Calculated properties

At the HSE06 level, AcAgOTe (space group #129) shows a density of 8.376 g/cc, a ⟨dNN⟩ of 2.692 Å, a lattice parameter along the a axis of 4.351 Å, a unit cell dimension c of 10.02 Å and an average Te-site bond length (4 nearest neighbors) of 2.893 Å.

According to r²SCAN, AsLa2S (space group #123) has a density of 5.782 g/cc, a ⟨dNN⟩ of 3.021 Å, a lattice parameter along the a axis of 4.277 Å, a unit cell dimension c of 6.043 Å and an average S-site bond length (6 nearest neighbors) of 3.023 Å.

According to r²SCAN, N4TiZr7 (space group #44) has a density of 6.557 g/cc, a ⟨dNN⟩ of 2.207 Å, a lattice parameter along the a axis of 6.542 Å, a b-axis length of 7.659 Å, a unit cell dimension c of 7.506 Å and an average distance from Zr to its 3 nearest neighbors of 2.265 Å.

At the r²SCAN level, CdMgSTe (space group #25) shows a density of 4.266 g/cc, a ⟨dNN⟩ of 2.588 Å, a lattice parameter along the a axis of 4.351 Å, a b-axis length of 4.374 Å, a unit cell dimension c of 6.063 Å and an average Mg-site bond length (4 nearest neighbors) of 2.629 Å.

At the r²SCAN level, Ba2LiNS (space group #123) shows a density of 4.526 g/cc, a ⟨dNN⟩ of 2.575 Å, a lattice parameter along the a axis of 5.480 Å, a unit cell dimension c of 4.003 Å and an average Ba-site bond length (2 nearest neighbors) of 2.740 Å.

At the r²SCAN level, Ge2Si2Ti3V (space group #6) shows a density of 5.500 g/cc, a ⟨dNN⟩ of 2.489 Å, a lattice parameter along the a axis of 5.005 Å, a b-axis length of 3.612 Å, a unit cell dimension c of 7.058 Å and a ∠(a, c) of the conventional cell of 110.4 degrees.

According to r²SCAN, AlGaHgS2SeTe (space group #1) has a density of 5.148 g/cc, a ⟨dNN⟩ of 2.388 Å, a lattice parameter along the a axis of 5.761 Å, a b-axis length of 5.949 Å, a unit cell dimension c of 6.605 Å and an average distance from S to its 3 nearest neighbors of 2.404 Å.

At the GGA-PBEsol level, Sc4Zn3CdSn4 (space group Imm2) shows a density of 6.695 g/cc, a ⟨dNN⟩ of 2.785 Å, a lattice parameter along the a axis of 4.605 Å, a b-axis length of 12.89 Å, a unit cell dimension c of 8.048 Å and an average distance from Zn to its 3 nearest neighbors of 2.652 Å.

In the lab, MgO4S (Cmcm) shows a density of 2.96 g/cm³ (orthorhombic) and a = 5.169, b = 7.868, c = 6.467 Å (4 K, diffraction, on the paper's own axes). At the r²SCAN level, α-MgO4S shows a density of 2.875 g/cc, a ⟨dNN⟩ of 1.563 Å, a lattice parameter along the a axis of 6.420 Å, a b-axis length of 7.089 Å, a unit cell dimension c of 6.109 Å and an average Mg-site bond length (8 nearest neighbors) of 2.326 Å.

Measurements on Cu2HgI4 (I-42m) find a density of 6.116 g/cm³ (tetragonal (red)) and a = 6.078, c = 12.254 Å (β). At the HSE06 level, β-Cu2HgI4 shows a density of 5.761 g/cc, a ⟨dNN⟩ of 2.672 Å, a lattice parameter along the a axis of 6.177 Å, a unit cell dimension c of 12.62 Å and an average distance from Cu to its 4 nearest neighbors of 2.645 Å.

According to r²SCAN, AlFeMnW (space group #216) (+2% biaxial strain in the (001) plane) has a density of 10.56 g/cc, a ⟨dNN⟩ of 2.542 Å, a min. W–1NN distance of 2.542 Å, a distance from tungsten to the furthest atom in its first coordination sphere of 2.542 Å and a relative change in the (001) interplanar spacing of -1.231 %.

According to r²SCAN, Al3GaSi2O10 (space group Pnn2) has a density of 3.486 g/cc, a ⟨dNN⟩ of 1.706 Å, a lattice parameter along the a axis of 7.823 Å, a b-axis length of 7.945 Å, a unit cell dimension c of 5.623 Å and an average distance from Al to its 5 nearest neighbors of 1.863 Å.

When SZr (P-6m2) is measured, a = 3.446, c = 3.445 Å (powder). At the r²SCAN level, WC-type SZr (space group #187) shows a density of 5.717 g/cc, a ⟨dNN⟩ of 2.641 Å, a lattice parameter along the a axis of 3.457 Å, a unit cell dimension c of 3.460 Å and an average S-site bond length (6 nearest neighbors) of 2.641 Å.

In experiments on AgAlO2 (P63/mmc), a = 2.896, c = 12.219 Å (2H, single crystal, X-ray diffraction). According to r²SCAN, 2H delafossite AgAlO2 has a density of 6.298 g/cc, a ⟨dNN⟩ of 1.965 Å, a lattice parameter along the a axis of 2.880 Å, a unit cell dimension c of 12.25 Å and a minimum distance from Ag to any other atom of 2.110 Å.

According to r²SCAN, Ca8SSeTe6 (space group #25) has a density of 3.334 g/cc, a ⟨dNN⟩ of 2.944 Å, a lattice parameter along the a axis of 6.216 Å, a b-axis length of 10.49 Å, a unit cell dimension c of 9.145 Å and an average distance from Ca to its 4 nearest neighbors of 3.054 Å.

At the HSE06 level, Ca6SeS5 (space group C2/m) shows a density of 2.809 g/cc, a ⟨dNN⟩ of 2.840 Å, a lattice parameter along the a axis of 7.030 Å, a b-axis length of 12.18 Å, a unit cell dimension c of 7.029 Å and a ∠(a, c) of the conventional cell of 109.5 degrees.

At the r²SCAN level, OSnTi2 (space group #65) shows a density of 6.083 g/cc, a ⟨dNN⟩ of 2.214 Å, a lattice parameter along the a axis of 5.574 Å, a b-axis length of 7.680 Å, a unit cell dimension c of 2.939 Å and an average Sn-site bond length (2 nearest neighbors) of 2.787 Å.

At the HSE06 level, NaPSe2 (space group #166) shows a density of 4.131 g/cc, a ⟨dNN⟩ of 2.694 Å, a lattice parameter along the a axis of 3.767 Å, a unit cell dimension c of 20.79 Å and an average P-site bond length (6 nearest neighbors) of 2.596 Å.

According to GGA-PBEsol, MnNiIrSn (space group Pmmm) has a density of 12.33 g/cc, a ⟨dNN⟩ of 2.675 Å, a lattice parameter along the a axis of 3.673 Å, a b-axis length of 3.889 Å, a unit cell dimension c of 4.002 Å and an average Ni-site bond length (12 nearest neighbors) of 2.727 Å.

According to r²SCAN, Ge4Si3Ti (space group #6) has a density of 4.346 g/cc, a ⟨dNN⟩ of 2.416 Å, a lattice parameter along the a axis of 5.475 Å, a b-axis length of 3.951 Å, a unit cell dimension c of 7.539 Å and a ∠(a, c) of the conventional cell of 97.98 degrees.

According to HSE06, AsCd2Cl (space group #122) has a density of 4.643 g/cc, a ⟨dNN⟩ of 2.630 Å, a lattice parameter along the a axis of 6.090 Å, a unit cell dimension c of 12.93 Å and an average Cl-site bond length (4 nearest neighbors) of 2.841 Å.

According to r²SCAN, Au5Cu (space group Pmmm) has a density of 17.54 g/cc, a ⟨dNN⟩ of 2.771 Å, a lattice parameter along the a axis of 2.870 Å, a b-axis length of 2.952 Å, a unit cell dimension c of 11.72 Å and an average Au-site bond length (12 nearest neighbors) of 2.887 Å.

At the r²SCAN level, LaS3TeTl2Y (space group #6) shows a density of 5.862 g/cc, a ⟨dNN⟩ of 2.909 Å, a lattice parameter along the a axis of 7.345 Å, a b-axis length of 4.223 Å, a unit cell dimension c of 8.170 Å and a ∠(a, c) of the conventional cell of 105.9 degrees.

At the r²SCAN level, FeGa5Hf (space group #123) shows a density of 8.803 g/cc, a ⟨dNN⟩ of 2.541 Å, a lattice parameter along the a axis of 4.075 Å, a unit cell dimension c of 6.624 Å and an average Hf-site bond length (12 nearest neighbors) of 2.879 Å.

At the r²SCAN level, Cd3Pt2 (space group #164) shows a density of 12.19 g/cc, a ⟨dNN⟩ of 2.730 Å, a lattice parameter along the a axis of 4.559 Å, a unit cell dimension c of 5.502 Å and an average Pt-site bond length (11 nearest neighbors) of 2.878 Å.

At the r²SCAN level, CdO4Zn3 (space group #115) shows a density of 6.047 g/cc, a ⟨dNN⟩ of 2.003 Å, a lattice parameter along the a axis of 3.290 Å, a unit cell dimension c of 9.454 Å and an average O-site bond length (4 nearest neighbors) of 2.029 Å.

In experiments on BiITe (P3m1), the density is 6.91 g/cm³ (experimental density). According to r2SCAN+D3(BJ), BiITe (space group #12) has a density of 6.833 g/cc, a ⟨dNN⟩ of 3.053 Å, a lattice parameter along the a axis of 13.98 Å, a b-axis length of 4.306 Å, a unit cell dimension c of 9.429 Å and a ∠(a, c) of the conventional cell of 127.4 degrees.

According to GGA-PBEsol, FO4Sc2Tl (space group #12) has a density of 6.918 g/cc, a ⟨dNN⟩ of 2.193 Å, a lattice parameter along the a axis of 10.34 Å, a b-axis length of 3.127 Å, a unit cell dimension c of 5.992 Å and a ∠(a, c) of the conventional cell of 110.8 degrees.

At the GGA-PBEsol level, BrCl2K (space group #166) shows a density of 2.806 g/cc, a ⟨dNN⟩ of 2.631 Å, a lattice parameter along the a axis of 5.819 Å, a unit cell dimension c of 11.50 Å and an average K-site bond length (8 nearest neighbors) of 3.385 Å.

At the HSE06+D3 level, AlPSSn (space group #156) shows a density of 3.501 g/cc, a ⟨dNN⟩ of 2.420 Å, a lattice parameter along the a axis of 3.763 Å, a unit cell dimension c of 8.073 Å and an average Sn-site bond length (4 nearest neighbors) of 2.532 Å.

According to GGA-PBEsol, Al2AsN2P2Sb3 (space group #8) has a density of 4.716 g/cc, a ⟨dNN⟩ of 2.149 Å, a lattice parameter along the a axis of 24.56 Å, a b-axis length of 3.566 Å, a unit cell dimension c of 4.709 Å and a ∠(a, c) of the conventional cell of 94.19 degrees.

According to r²SCAN, HgMgO2 (space group #59) has a density of 8.606 g/cc and a lattice parameter along the a axis of 3.206 Å.